First-principles data

CaTlSbBr$_{2}$Cl$_{4}$ [C2] / HSE06 / calculated band gap 3.7 eV
LaScSe$_{2}$ [R-3m] / PBEsol+SOC / calculated band gap 0.0 eV
ordered Zr$_{0.5}$Ti$_{0.5}$PtSi [P-4m2] / PET-OMAD-S (machine-learned potential) / formation energy -1.0 eV/atom
Mg$_{2}$ScNbO$_{6}$ [Fm-3m] / r2SCAN / formation energy -2.6 eV/atom
Sc4HfCu [P4/mmm] / PET-OMat-S (machine-learned potential) (remark: without LO-TO splitting) / highest zone-center phonon frequency 194 cm-1
Rh$_{6}$SnSb [Fm-3m] / PET-OMat-S (machine-learned potential) / lowest optical phonon at the zone centre (negative if imaginary) 57.36 cm⁻¹
LiNbRhTl [F-43m] / PBEsol / calculated band gap 0.8 eV
Sc2InGaO6 [P-3m1], -2% uniaxial strain along [0001] / HSE06 / lowest optical phonon at the zone centre (negative if imaginary) 67.89 cm⁻¹
CuAl2-type AgIn$_{2}$, under biaxial strain of -3% in the (110) plane / PET-OMAD-S (machine-learned potential) / energy relative to the unstrained cell 11.11 meV/atom / mean in-plane stress, positive in tension -2.945 GPa
double half-Heusler Ti$_{2}$Ni$_{2}$InSb / WC / volume 17 Å³/atom
LaYTa$_{2}$O$_{8}$ [P2], under biaxial strain of +1.2% in the (001) plane / MGGAC / calculated smallest direct gap 4.873 eV
ordered Mg$_{0.5}$Cd$_{0.5}$S$_{0.75}$Se$_{0.25}$ [P3m1] / HSE06 / lowest optical phonon at the zone centre (negative if imaginary) 34.63 cm⁻¹
TiCoIrAl [Pmmm] / PBEsol / lowest optical phonon at the zone centre (negative if imaginary) 139.0 cm⁻¹
Cd$_{2}$HgSe$_{3}$ [Cc], biaxially strained by +1.5% in the (001) plane, cell otherwise fixed / Stillinger-Weber (force field) / energy relative to the unstrained cell 4.830 meV/atom / mean in-plane stress, positive in tension 1.811 GPa
Ge2C [Imm2] / PBEsol / density of states within about 0.2 eV of the Fermi level 0.090 states/eV per atom
ordered Al$_{0.5}$In$_{0.5}$GaS$_{2}$Se [P1], +1.6% [010] uniaxial strain / DD-RSH-CAM / calculated band gap 2.1 eV
Cd2GeS4 [I-4] / PBEsol / bulk modulus 35 GPa
SrAuSF [P4/nmm] / BEEF-vdW (remark: without LO-TO splitting) / highest zone-center phonon frequency 291 cm-1
Ga2NP [P3m1], +2.4% biaxial strain in the (10-10) plane, other dimensions held / HSE06 (remark: doubtful: the average over energy may be far from the value at the Fermi level itself, and can even change the other way) / density of states within about 0.2 eV of the Fermi level 0.052 states/eV per atom
stannite-type Cu$_{2}$HgSnSe$_{4}$ / HSE06 / volume 25 Å³/atom; vs observed: volume = 24.25 Å³/atom (diffraction)
ordered LaAlTe$_{0.5}$Se$_{1.5}$ [Pm], same cell size and shape as La$_{2}$Ga$_{2}$TeSe$_{3}$ / PET-OMAD-S (machine-learned potential) (remark: without LO-TO splitting) / highest zone-center phonon frequency 304 cm-1
LiRh$_{2}$Ga [Fm-3m] / GAM / lowest optical phonon at the zone centre (negative if imaginary) 183.4 cm⁻¹
ordered In$_{0.25}$Ga$_{0.75}$As [P-4m2] / OFR2 / volume 24 Å³/atom
LaWN$_{2}$ [P4/mmm] / r2SCAN / density of states within about 0.2 eV of the Fermi level 0.322 states/eV per atom / mean Fermi velocity 6.975 10⁵ m/s / Drude plasma energy (mean over directions) 5.631 eV / Drude plasma energy (in the basal plane) 6.202 eV / Drude plasma energy (along c) 4.266 eV / resistivity times mean free path, ρλ (mean over directions) 11.72 10⁻¹⁶ Ω m²